DFT results

According to rev-vdW-DF2, SrPdZnSn2 (space group P4/nmm) (remark: doubtful: it includes the strain energy of another functional's geometry) has a ΔH$_f$ of -0.58 eV/atom.

At the HSE06 hybrid DFT level, the $\mathrm{V_{Ni}}$[0] defect (4-fold site) in nickel metasilicate (NiSiO$_3$) (space group No. 15) (40 atoms per supercell) shows a theoretical largest energy gap near the Fermi level of 1.557 eV, a theoretical electronic gap between occupied and empty levels of 1.557 eV and a largest local magnetic moment (spin contribution) of 2.116 Bohr magnetons.

At the r2SCAN+D3(BJ) level, tin sesquiselenide (Sn$_2$Se$_3$) (space group No. 167) shows a DOS near E$_F$ (about ±0.2 eV) of 0.581 states/eV per atom.

According to MACE-MPA-0 (machine-learned potential), Sc2PdCuAl4 (space group Amm2) has a lowest q = 0 optical phonon frequency ν$_{opt}$ (minus sign if imaginary) of 119.7 cm-1.

At the r2SCAN meta-GGA level, Y$_2$Pt$_5$Si$_2$ (space group No. 123) shows a lattice constant a of 4.149 Å and a c-axis length of 8.963 Å.

According to DFT (PBEsol), La$_2$Cu$_2$Ga (space group No. 127) has a lowest q = 0 optical phonon frequency ν$_{opt}$ (minus sign if imaginary) of 52.16 cm-1.

At the r2SCAN+D3(BJ) level, Au$_4$As$_4$SeS$_3$ (space group No. 1) shows a cell volume per atom of 22.2 A^3/atom.

According to MACE-MPA-0 (machine-learned potential), the (010) surface of Ga2Ge2O7 (space group P21/c) (14.6 Å film) has a γ$_{surf}$ of 0.79 J m-2.

According to r2SCAN meta-GGA, the $\mathrm{H_{O}}$ defect (5-fold site) in gurimite (barium orthovanadate) (substitution level 1/16) has a net spin magnetic moment per cell of 1 Bohr magnetons and a largest local magnetic moment (spin contribution) of 0.665 Bohr magnetons.

At the BEEF-vdW level, the $\mathrm{Ta_{Zr}}$ defect (site 2 of 5) in Hf$_3$Zr$_5$N$_8$ (space group No. 156) (20% Ta substitution) shows a DOS near E$_F$ (about ±0.4 eV) of 0.275 states/eV per atom.

At the DFT (PBEsol) level, ScPd$_5$Zn$_4$ (space group No. 123) shows a B$_0$ of 154 GPa.

At the r2SCAN+D3(BJ) level, the (11-20) surface of InAl3P3Sb (space group R3m) (8.1 Å film) shows an ionisation energy of 5.39 eV.

According to DFT (PBEsol), the $\mathrm{V_{Zn}}$[0] defect (10-fold site) in Sc$_2$PdZn$_5$ (space group No. 11) (32 atoms per supercell) has a DOS near E$_F$ (about ±0.4 eV) of 0.542 states/eV per atom.

According to PET-OMat-S (machine-learned potential), MgZn$_2$N$_2$(10$\bar{1}$1) (space group No. 164) (12.8 Å thick film) has a γ$_{surf}$ of 0.88 J m-2.

According to r2SCAN+rVV10, the $\mathrm{Ga_{Al}}$ defect (site 6 of 6) in Al$_6$N$_2$P$_3$As (space group No. 8) (substitution level 1/18) has an energy of substitution of 0.80 eV.

According to HISS, ZnPS$_3$ (space group No. 2) has a theoretical band gap of 4.48 eV. When ZnPS3 (C2/m) is measured, the band gap is 3.5 eV.

According to rev-vdW-DF2, Sn$_5$Se$_6$ (space group No. 12) has a B$_0$ of 35 GPa.

According to HSE06 hybrid DFT, InAl$_3$As$_3$Sb(010) (space group No. 8) (6.3 Å thick film) has a theoretical band gap of 0.89 eV.

At the LAK level, 1T-titanium diselenide shows a DOS near E$_F$ (about ±0.4 eV) of 0.247 states/eV per atom.

According to SG4, In$_3$GaTeSe$_2$S (space group No. 10) (remark: doubtful: it includes the strain energy of another functional's geometry) has a mixing energy relative to Ga$_4$TeSe$_2$S and In$_4$TeSe$_2$S in the P2/m structure of 24.39 meV per atom.

At the r2SCAN meta-GGA level, In substituting for Ge in SrCu2GeSe4 (space group Ama2) (25% In) shows a theoretical largest energy gap near the Fermi level of 1.000 eV and a theoretical electronic gap between occupied and empty levels of 0.000 eV.

According to HSE06 hybrid DFT, Bi substituting for Si in MgCu2SiSe4 (space group Pmn21) (1 in 4) has an energy of substitution of 1.91 eV.

At the HISS level, the (100) surface of BaAlSiF (space group P4/nmm) (8.4 Å film) shows an ionisation energy of 3.69 eV.

At the PBEsol+DMFT level, VPt$_3$(0001) (space group No. 194) (4.5 Å thick film) shows a theoretical band gap of 0.00 eV.